Computed values

Rh3ScBa2 (space group Immm)
functional: r2SCAN
atomic volume: 25.3 Å^3/atom

Ni3Sr (space group R-3m)
functional: r2SCAN
atomic volume: 15.4 Å^3/atom

AlInS3 (space group P61)
functional: HSE06
atomic volume: 24.0 Å^3/atom

ScGaS3 (space group P-3m1)
functional: r²SCAN+rVV10
atomic volume: 21.6 Å^3/atom

Lu2PbSe4 (space group Pnma)
functional: r²SCAN+rVV10
atomic volume: 26.3 Å^3/atom

LiMg6Zn2ScO10 (space group C2/m)
functional: r2SCAN
atomic volume: 9.5 Å^3/atom

CdGa2Se2S2 (space group Fmm2)
functional: HSE06+D3
atomic volume: 23.1 Å^3/atom

Pt2KSi2 (space group I4/mmm)
functional: PBE
atomic volume: 19.6 Å^3/atom

B2 ruthenium monosilicide
functional: r2SCAN
atomic volume: 12.4 Å^3/atom

K3Na3La4O9 (space group R3m)
functional: r2SCAN
atomic volume: 17.3 Å^3/atom

ThOI2 (space group R3m)
functional: optB86b-vdW
atomic volume: 28.7 Å^3/atom

(NO2)ClO4 (space group C2/c)
functional: r2SCAN
atomic volume: 13.3 Å^3/atom

simple cubic arsenic
functional: r2SCAN
atomic volume: 19.8 Å^3/atom
measured: As (R-3m): volume 21.33 Å³/atom (78 K, diffraction)

HeTi8Mo4Al4 (space group I4/mmm), non-spin-polarized
functional: r2SCAN
atomic volume: 15.6 Å^3/atom

Pb2InI5 (space group I4/mcm)
functional: r²SCAN+rVV10
atomic volume: 37.0 Å^3/atom

Re2Sc (space group P63/mmc)
functional: PBE
atomic volume: 17.4 Å^3/atom
measured: volume 17.23 Å³/atom (diffraction)

GdOCl (gadolinium oxychloride) (space group P-6m2)
functional: r2SCAN
atomic volume: 18.7 Å^3/atom

CdTl2Cl4 (space group P21/m)
functional: r²SCAN+rVV10
atomic volume: 29.9 Å^3/atom

SnZnIrLaSi (space group P4/nmm)
functional: r2SCAN
atomic volume: 20.6 Å^3/atom

MnLa2LiO6 (space group R-3)
functional: r²SCAN+U
atomic volume: 11.4 Å^3/atom

Gd2ZrC2Cl (space group P-3m1)
functional: r2SCAN
atomic volume: 17.5 Å^3/atom

VNa3O3S (space group R3c)
functional: r2SCAN
atomic volume: 15.9 Å^3/atom

Cr3AlB4 (space group Pmmm)
functional: r2SCAN
atomic volume: 8.7 Å^3/atom
measured: volume 8.83 Å³/atom (diffraction)

Ni3RhGa3Ge (space group R3)
functional: r2SCAN
atomic volume: 12.8 Å^3/atom